DFT results

[r²SCAN+U] tetragonal Cs2AgMnCl6 [I4/mmm, tetragonal]: theoretical energy gap = 0.00 eV
[DFT (r2SCAN)] orthorhombic VMo2Si6 [C222, orthorhombic]: bulk modulus B = 211 GPa
[DFT-PBE] triclinic CuSO4·H2O [P-1, triclinic]: largest local moment = 0.65 μ_B, saturation magnetization = 0.00 T, magnetic energy difference ΔE = E_other − EFM (lowest-energy other order) = -2 meV per magnetic atom
[DFT (r2SCAN)] rhombohedral Cu4Hf3O8 [R-3m, rhombohedral]: E_form = -2.29 eV atom⁻¹
[r²SCAN+rVV10] tetragonal CrThN2H [P42/mnm, tetragonal]: magnetization M = 0.00 μB per atom
[HSEsol] orthorhombic BaYAgSe3 [Cmcm, orthorhombic]: theoretical energy gap = 1.95 eV
[DFT-PBE] Pb3SiO5 [P21]: magnetization M = 0.00 μB per atom
[a study of an altermagnet's splitting in HSE06 (with r²SCAN+U+rVV10's k-mesh correction)] tetragonal TlW2Cl7 [P42/mmc, tetragonal]: mean AM spin splitting at the HSE06 level = 0.044 eV
[r²SCAN+U] tetragonal Pb2ZrVO6 [I4mm, tetragonal]: rigidity modulus = 42.6 GPa, E = 108 GPa
[r²SCAN+rVV10] monoclinic LaVOSe2 [C2/m, monoclinic]: largest local moment = 1.85 μ_B, saturation magnetization = 0.00 T, magnetic energy difference ΔE = E_other − EFM (lowest-energy other order) = -63 meV per magnetic atom
[DFT (r2SCAN)] orthorhombic CsNa2AuO2 [Pnnm, orthorhombic]: theoretical density = 5.66 g/cm^3, energy relative to competing phases = -2 meV per atom, cohesive energy (E_coh) = 3.17 eV atom⁻¹
[DFT (r2SCAN)] IrZnGa [Fdd2]: atomic volume = 13.9 Å³/atom
[r²SCAN+U] orthorhombic MgV2O4 [Imma, orthorhombic]: magnetization M = 0.00 μB per atom
[r²SCAN+rVV10] trigonal Tl2Bi2SnS6 [P-31m, trigonal]: atomic volume = 27.4 Å³/atom
[DFT-PBE] CaAl2Ge2 [P-3m1]: E_form = -0.39 eV atom⁻¹
[r²SCAN+U] quadruple perovskite BiMn7O12 [Cm, monoclinic]: theoretical density = 6.20 g/cm^3, energy relative to competing phases = 30 meV per atom, total DOS at the Fermi energy = 0.13 per eV per atom
[r²SCAN+U] trigonal Ag2HgTiF6 [P-31m, trigonal]: E_form = -2.19 eV atom⁻¹
[hybrid DFT (HSE06)] tetragonal RbF2 [I4/mmm, tetragonal]: atomic volume = 22.5 Å³/atom
[r²SCAN+rVV10] triclinic MnRuO3 [P-1, triclinic]: atomic volume = 10.3 Å³/atom
[r²SCAN+rVV10] trigonal ThSnI6 [P-31c, trigonal]: E_form = -1.03 eV atom⁻¹
[LAK] monoclinic MgBeP2 [C2, monoclinic]: magnetization M = 0.00 μB per atom
[DFT (r2SCAN)] tetragonal GdTaO4 [I41/a, tetragonal]: largest local moment = 6.89 μ_B, saturation magnetization = 0.00 T, magnetic energy difference ΔE = E_other − EFM (lowest-energy other order) = -1 meV per magnetic atom [experiment: GdTaO4 (C2/c): saturation moment per atom 1.147 μB (powder, saturating magnetisation at 2 K and 9 T)]
[r²SCAN+rVV10] trigonal Mg2TiO3(TeO3) [P-3, trigonal]: rigidity modulus = 39 GPa, E = 96 GPa
[r²SCAN+rVV10] HgTlSi7As [P3m1]: theoretical density = 4.93 g/cm^3, cohesive energy (E_coh) = 3.93 eV atom⁻¹, total DOS at the Fermi energy = 0.092 per eV per atom
[hybrid DFT (HSE06)] orthorhombic KCaPdSb [Pnma, orthorhombic]: theoretical smallest valence-to-conduction band separation at the same k-point = 0.82 eV
[DFT-PBE] orthorhombic KNa2VO4 [Pmn21, orthorhombic]: E_form = -2.18 eV atom⁻¹
[r²SCAN+D4] orthorhombic LuO(OH) [Pnma, orthorhombic]: atomic volume = 10.1 Å³/atom
[DFT (r2SCAN)] EuAuIn2 [Cmcm]: largest local moment = 6.85 μ_B, saturation magnetization = 0.84 T, abs(P(EF)) = 24 %, magnetic energy difference ΔE = E_other − EFM (lowest-energy other order) = 3 meV per magnetic atom
[PBEsol+DMFT at 600 K with a fixed double counting, paramagnetic] hexagonal TiMnAs [P-62m, hexagonal], double counting: fixed, kelvin: 600: band gap of the paramagnetic state from DMFT = 0.0 eV, largest dynamically screened local magnetic moment along a single axis in the paramagnetic phase (DMFT) = 1.8 μ_B, largest instantaneous local magnetic moment along one axis from DMFT = 2.59 μ_B
[DFT (r2SCAN)] Li2TiGeO5 [P4/nmm]: rigidity modulus = 56.6 GPa, E = 144 GPa
[DFT (r2SCAN)] Mg2MnCu3 [R3m]: atomic volume = 14.9 Å³/atom
[hybrid DFT (HSE06)] monoclinic KVB2O6 [Cm, monoclinic]: theoretical smallest valence-to-conduction band separation at the same k-point = 4.05 eV